Calculated properties

compound & space group & system & experiment & method & remark & volume [Å^3/atom] \\
\hline
ordered W$_{0.75}$Mo$_{0.25}$S$_2$ & P$\bar{6}$m2, hexagonal & - & - & PET-OMat-S+D3(BJ) (machine-learned potential) & - & 17.6 \\
ordered Sn$_{0.75}$Ge$_{0.25}$Te & R3m, rhombohedral & uniaxial [11$\bar{2}$0] strain of -1.2% & - & GGA-PBEsol & - & 30.2 \\
ordered Ti$_{0.5}$Zr$_{0.5}$C & P6$_3$mc, hexagonal & - & - & PET-OMat-S (machine-learned potential) & - & 14.4 \\
Cu$_3$Os & P4/mmm, tetragonal & - & - & PET-OMat-S (machine-learned potential) & - & 12.6 \\
In$_6$PAs$_5$ & P3m1, trigonal & biaxially strained by -2.4% in the (0001) plane & - & GGA-PBEsol & - & 26.8 \\
BeS$_2$ & Cccm, orthorhombic & - & - & SCAN & - & 20.8 \\
GeTe & Pnma & - & GeTe (Fm-3m): volume 27.27 Å³/atom (diffraction) & GGA-PBE & - & 29.0 \\
In & Im-3m & - & In (I4/mmm): volume 25.49 Å³/atom (diffraction) & PET-OMat-S (machine-learned potential) & - & 27.7 \\
NbTaBi$_2$O$_8$ & Pm, monoclinic & - & - & GGA-PBEsol & - & 13.9 \\
Zn$_2$MgS$_2$Se & P3m1, trigonal & - & - & GGA-PBEsol & - & 21.4 \\
WHfLi$_2$O$_6$ & C2, monoclinic & uniaxial [001] strain of +1.6% & - & CHGNet 0.3.0 (machine-learned potential) & - & 12.9 \\
3R-MoSe2 & R3m & - & - & GFN1-xTB (tight binding) & doubtful: it relaxed to a cell whose proportions differ from the given one's by over 8% & 20.2 \\
Fe$_2$YB$_2$ & I4/mmm, tetragonal & biaxially strained by -3% in the (100) plane & - & GGA-PBE & - & 11.7 \\
GaInAsSb & P3m1, trigonal & - & - & GGA-PBE & - & 30.0 \\
Sn$_3$PtS$_7$Se & P3m1, trigonal & - & - & r2SCAN+rVV10 & - & 22.5 \\
Sn$_5$Ge$_2$Si$_5$ & Pmm2, orthorhombic & - & - & GGA-PBE & - & 27.3 \\
ZrSiC$_2$ & P6$_3$mc, hexagonal & - & - & MACE-MPA-0 (machine-learned potential) & - & 13.5 \\
Sr2HfZrO6 & Amm2 & - & - & LDA & - & 13.7 \\
SnTiBa$_2$O$_6$ & P4mm, tetragonal & uniaxial [110] strain of -1.5% & - & rigid-ion Morse (force field) & doubtful & 13.3 \\
1T-NbTe$_2$ & P$\bar{3}$m1, trigonal & - & NbTe2 (C2/m): volume 26.20 Å³/atom (diffraction) & PBE+D3(BJ) & - & 25.0 \\
Ba$_2$OTe & P3m1, trigonal & at a pressure of 3 GPa & Ba2OTe (P4/nmm) at ambient pressure: volume 31.49 Å³/atom (200 K, diffraction) & PBEsol+D3 & - & 33.7 \\
Zr$_2$GeSiO$_8$ & P3m1, trigonal & - & - & MACE-MPA-0 (machine-learned potential) & - & 24.6 \\
PbSnGe$_2$ & Pmm2, orthorhombic & - & - & GGA-PBE & - & 31.9 \\
ordered Zr$_{0.5}$Hf$_{0.5}$O$_2$ & P$\bar{4}$m2, tetragonal & - & - & LDA & - & 10.7 \\
romarchite (SnO) & - & biaxially strained by +3% in the (001) plane & unstrained SnO (P4/nmm): volume 17.48 Å³/atom (diffraction) & LDA & - & 17.2 \\
Zn$_2$CdMgS$_4$ & Cm, monoclinic & - & - & SevenNet-0 (machine-learned potential) & - & 22.4 \\
NaAgO & I4/mmm & - & volume 17.43 Å³/atom (diffraction) & PBE+D3(BJ) & - & 17.2 \\
CdC$_6$ & P6/mmm, hexagonal & at a pressure of 6 GPa & - & GGA-PBE & - & 13.1 \\
γ-TeO$_2$ & - & biaxially strained by +1% in the (100) plane & unstrained TeO2 (P212121): volume 15.23 Å³/atom (diffraction) & SevenNet-l3i5 (machine-learned potential) & - & 17.1 \\
MgZnO2 & P3m1 & P3m1 order with 50% unlike pairs & - & LDA & - & 11.5 \\
κ-carbide AlFe$_3$C & - & - & - & GGA-PBEsol & - & 10.2 \\
ordered CdS$_{0.8}$Se$_{0.2}$ & Imm2, orthorhombic & - & - & r²SCAN & - & 26.1 \\